DFT (PBEsol) run on NbTaW (No. 74) finished: DOS near EF (about ±0.2 eV) = 0.418 states/eV per atom, G_VRH = 90.06 GPa, Young's modulus (Voigt–Reuss–Hill average) = 238.5 GPa, Hill-averaged Poisson ratio = 0.324, longitudinal wave speed cL in a polycrystal = 4.934 km/s, polycrystalline transverse sound velocity = 2.516 km/s; vs experiment: NbTaW (bcc, Im-3m): Young's modulus 316.7 GPa (film, nanoindentation)
TM run on ordered Hf0.5Ti1.5P (No. 107) finished: DOS near EF (about ±0.2 eV) = 0.539 states/eV per atom
OFR2 run on RhNiP (P-62m) finished: DOS near EF (about ±0.2 eV) = 0.467 states/eV per atom
HSE12s run on Mg3Y3PtSi2 (No. 189) finished: DOS near EF (about ±0.2 eV) = 0.268 states/eV per atom
MS1 run on Au2As (Fm-3m) finished: DOS near EF (about ±0.2 eV) = 0.270 states/eV per atom, average Fermi velocity = 8.821 10⁵ m/s
DFT (PBEsol) run on MgScHf (No. 156) finished: DOS near EF (about ±0.2 eV) = 0.996 states/eV per atom, average Fermi velocity = 1.942 10⁵ m/s, G_VRH = 35.91 GPa, Young's modulus (Voigt–Reuss–Hill average) = 90.65 GPa, C11 = 122.0 GPa, C12 = 49.08 GPa
LAK run on Sn2GePb5 (No. 156) finished: DOS near EF (about ±0.2 eV) = 0.233 states/eV per atom
r2SCAN+SOC run on TaMoS3Te (No. 156) (remark: doubtful: a missing or small moment may come from starting with too little spin, or none) finished: DOS near EF (about ±0.2 eV) = 0.575 states/eV per atom, largest atomic spin magnetic moment = 0.014 Bohr magnetons
DFT (LDA) run on Ti2CuPd5 (No. 139), -3.6% (001) biaxial strain finished: DOS near EF (about ±0.2 eV) = 1.239 states/eV per atom, spin polarisation in the vicinity of the Fermi level = 21.57 %, largest atomic spin magnetic moment = 0.223 Bohr magnetons
DFT (PBEsol) run on hcp Cd, under uniaxial strain of -1.5% in the [11-20] direction finished: DOS near EF (about ±0.2 eV) = 0.284 states/eV per atom, Drude ħω_p (rms average over x, y and z) = 8.075 eV, mean ρ0 × λ over crystal directions = 11.43 10⁻¹⁶ Ω m², uniaxial stress (+ tensile, − compressive) = -0.826 GPa
DFT (r2SCAN) run on Mo2Ru4AgAl (R-3m), -2.4% uniaxial strain along [0001] finished: DOS near EF (about ±0.2 eV) = 0.304 states/eV per atom, energy difference ΔE with respect to the unstrained lattice = 8.419 meV per atom, uniaxial stress (+ tensile, − compressive) = -8.016 GPa
HISS run on CoGaGe (No. 216) finished: DOS near EF (about ±0.2 eV) = 0.409 states/eV per atom, average Fermi velocity = 9.317 10⁵ m/s, G_VRH = 43.84 GPa, Young's modulus (Voigt–Reuss–Hill average) = 120.2 GPa, C11 = 207.6 GPa, C12 = 129.1 GPa
DFT (LDA) run on SrAuGe3 (No. 107), constrained to the SrAuSn3 lattice finished: DOS near EF (about ±0.2 eV) = 0.407 states/eV per atom
DFT (PBEsol) run on Pb2ZrTaO6 (R3m) finished: DOS near EF (about ±0.2 eV) = 0.428 states/eV per atom
r2SCAN+SOC run on TiMo5Sb2 (P-4m2), on the lattice of TiV5Sb2 finished: DOS near EF (about ±0.2 eV) = 0.480 states/eV per atom
r2SCAN-L run on YPd2P2 (No. 123) finished: DOS near EF (about ±0.2 eV) = 0.430 states/eV per atom
DFT (LDA) run on La4RuIr (No. 65) finished: DOS near EF (about ±0.2 eV) = 0.679 states/eV per atom
HSE12s run on Sr2CaInC (No. 123) finished: DOS near EF (about ±0.2 eV) = 1.240 states/eV per atom, G_VRH = 15.07 GPa, Young's modulus (Voigt–Reuss–Hill average) = 39.25 GPa, C11 = 59.00 GPa, C12 = 15.75 GPa, C13 = 18.81 GPa
MS-B86bl run on Ti2HfN3 (No. 71), constrained to the Ti2NbN3 lattice finished: DOS near EF (about ±0.2 eV) = 0.387 states/eV per atom
DFT (PBEsol) run on Al3N2P (No. 156) finished: DOS near EF (about ±0.2 eV) = 0.130 states/eV per atom, G_VRH = 59.37 GPa, Young's modulus (Voigt–Reuss–Hill average) = 154.6 GPa, C11 = 205.5 GPa, C12 = 61.31 GPa, C13 = 88.70 GPa
hybrid DFT (HSE06) run on Zr4C3N (No. 221), constrained to the Ti4C3N lattice finished: DOS near EF (about ±0.2 eV) = 0.157 states/eV per atom
r2SCAN+rVV10 run on ZrPt2S2Te4 (P3m1), at 1 GPa finished: DOS near EF (about ±0.2 eV) = 0.387 states/eV per atom
DFT (r2SCAN) run on γ′-Ni3Al (No. 221), under uniaxial strain of +2% in the [001] direction finished: DOS near EF (about ±0.2 eV) = 0.565 states/eV per atom, average Fermi velocity = 3.113 10⁵ m/s, spin polarisation in the vicinity of the Fermi level = -62.41 %, largest atomic spin magnetic moment = 0.354 Bohr magnetons, energy difference ΔE with respect to the unstrained lattice = 2.118 meV per atom, uniaxial stress (+ tensile, − compressive) = 3.161 GPa; vs experiment: unstrained Ni3Al (cubic Cu3Au type (L1_2), Pm-3m): ordered moment 0.075 μB (for Ni, magnetisation)
optB86b-vdW run on ordered In0.8Ga0.2P0.2Sb0.8 (No. 160) finished: DOS near EF (about ±0.2 eV) = 0.045 states/eV per atom
HSE12s run on Al5N2P2Sb (No. 160), uniaxially strained by +2.25% along [11-20], zero transverse strain (remark: doubtful) finished: DOS near EF (about ±0.2 eV) = 0.135 states/eV per atom
MS0 run on TiVGe (No. 46) finished: DOS near EF (about ±0.2 eV) = 0.754 states/eV per atom
DFT (r2SCAN) run on InGa2AlN2Sb2 (Pm) finished: DOS near EF (about ±0.2 eV) = 0.274 states/eV per atom
hybrid DFT (HSE06) run on MoCu2Au2 (P-3m1) finished: DOS near EF (about ±0.2 eV) = 0.448 states/eV per atom
r2SCAN+SOC run on Sr2PtZn (No. 160) finished: DOS near EF (about ±0.2 eV) = 0.559 states/eV per atom, average Fermi velocity = 5.015 10⁵ m/s
HSE12s run on ordered Sn0.5Ge0.5 (No. 156) finished: DOS near EF (about ±0.2 eV) = 0.072 states/eV per atom
r2SCAN+D3(BJ)-ATM+SOC run on Sc3GeS2 (P-3m1) finished: DOS near EF (about ±0.2 eV) = 0.350 states/eV per atom
r2SCAN+SOC run on Sc2RuPd (No. 123) (remark: doubtful) finished: DOS near EF (about ±0.2 eV) = 0.275 states/eV per atom